DFT results

compound  space group  case  functional  remark  result  measured
Sn2Si7C  R3m  -  PET-OMat-S (machine-learned potential)  -  compression modulus 79 GPa  -
Ti3CrTe6  R-3  -  AM05  doubtful: it includes the strain energy of another functional's geometry  E_f -0.6 eV atom⁻¹  -
LaAgTiO4  P4/nmm  pressure: 3 GPa  DFT-PBEsol  -  directionally averaged hole effective mass (harmonic mean) 1.193 m_0  -
Ti3Ta2NbGe4  Amm2  (001) in-plane biaxial strain of +2%, no out-of-plane cell relaxation  DFT-PBEsol  -  density of electronic states g(E) within roughly 0.2 eV on either side of the Fermi level 0.377 states/eV per atom; E_strained − E_unstrained 13.82 meV/atom; mean biaxial stress (tension positive) 7.155 GPa  -
Ge3O4  Pbam  -  hybrid DFT (HSE06)  -  computed direct band gap 2.365 eV  -
CO (carbon monoxide)  Pnma  pressure: 2 GPa  BEEF-vdW  -  m_e* 1.32 m_0  -
Cu2GeSSe2  Cmc2_1  shear strain of +3.38% between the [100] and [010] directions  PET-MAD-S 1.6 (machine-learned potential)  -  E_strained − E_unstrained 2.025 meV/atom; stress in shear 0.946 GPa  -
Hf4AuHgC2  P-6m2  -  TM  -  density of electronic states g(E) within roughly 0.2 eV on either side of the Fermi level 0.505 states/eV per atom  -
Ta3Nb2CrC6  P3m1  -1.5% uniaxial strain parallel to [1-100]  PBEsol+DMFT  -  largest local d moment surviving at long times in the paramagnet 1.295 μ_B; largest instantaneous d-shell magnetic moment 2.220 μ_B; quasiparticle mass renormalization 2.303  -
MnRu4Pb3  I4/mmm  -  hybrid DFT (HSE06)  -  E_f 0.2 eV atom⁻¹  -
PtNiCu2Al6  P3m1  (0001) in-plane biaxial strain of +1%, no out-of-plane cell relaxation  DFT (r2SCAN)  -  density of electronic states g(E) within roughly 0.2 eV on either side of the Fermi level 0.183 states/eV per atom; E_strained − E_unstrained 2.795 meV/atom; mean biaxial stress (tension positive) 3.076 GPa  -
Ba2TaNbO7  Amm2  keeping the Sr2TaNbO7 lattice  DFT-PBEsol  -  computed direct band gap 2.517 eV  -
AgSn2Sb  P4/mmm  -  DFT (r2SCAN)  -  density of electronic states g(E) within roughly 0.2 eV on either side of the Fermi level 0.473 states/eV per atom; Fermi velocity averaged over the Fermi surface 10.58 10⁵ m/s  -
Fe4Pt3Ni  I4/mmm  -  DFT-PBEsol  -  E_f -0.2 eV atom⁻¹  -
CrCo2Se4  C2/m  -  SevenNet-l3i5 (machine-learned potential)  -  lowest q = 0 optical phonon frequency ν_opt (minus sign if imaginary) 90.92 1/cm  -
PdGe2  Cmce  +4.5% uniaxial strain parallel to [001]  r²SCAN+SOC  -  density of electronic states g(E) within roughly 0.4 eV on either side of the Fermi level 0.353 states/eV per atom  -
MgCd2ZnO4  Pmm2  -  HLE16  -  m_e* 0.21 m_0  -
CrNi5C2N2  Cm  pressure: 6 GPa  MS-B86bl  -  density of electronic states g(E) within roughly 0.2 eV on either side of the Fermi level 0.534 states/eV per atom  -
TiSnPtS6  R3  -1% biaxial strain in the (0001) plane  r²SCAN+D3(BJ)  -  volume 21 Å³/atom  -
MgZnHg4Te6  Cm  -  hybrid DFT (HSE06)  -  computed band gap E_g 0.7 eV  -
B20 CrGe  P213  spins parallel  optB86b-vdW  -  volume 13 Å³/atom  -
LiSb3O8  P2_1/c  -  TASK  doubtful  directionally averaged hole effective mass (harmonic mean) 6.330 m_0  -
Hf3Zr3PtSb2  P-62m  ε_biax = -1% in the (0001) plane  optB88-vdW  -  density of electronic states g(E) within roughly 0.2 eV on either side of the Fermi level 0.725 states/eV per atom  -
Ge5SSe2Te2  R-3m  at 1 GPa  SOGGA11  -  computed band gap E_g 0.0 eV  -
HgPbTe2  P6_3mc  -  DFT-PBEsol  -  m_e* 0.10 m_0  -
AuPd2CoSn2  P3m1  -  DFT-PBEsol  -  computed band gap E_g 0.0 eV  -
Ta2WN3  P3  ε_biax = -3% in the (0001) plane  DFT (r2SCAN)  -  ε_zz (z normal to the (0001) plane) 2.131 %  -
LaAgSbF  P4/nmm  -  hybrid DFT (HSE06)  -  volume 21 Å³/atom  -
Pt3CuSi6  R-3m  -  DFT-PBEsol  -  volume 16 Å³/atom  -
C20H12Br2N4O4  Cc  -  DFT (LDA)  -  directionally averaged hole effective mass (harmonic mean) 3.090 m_0  -
scheelite-type BaWO4  I41/a  -3.6% uniaxial strain along [001]  GW (G0W0@r²SCAN)  -  computed direct band gap 7.205 eV  -
RbF (rubidium fluoride)  Fm-3m  keeping the CsF lattice  DFT-PBEsol  -  mean high-frequency relative permittivity 1.996; zero-frequency electronic refractive index (directional average) 1.413; double refraction (n_e − n_o) 0.000  unstrained RbF (Fm-3m): electronic permittivity = 1.93 (293 K), refractive index = 1.396 (at 589 nm, 298 K)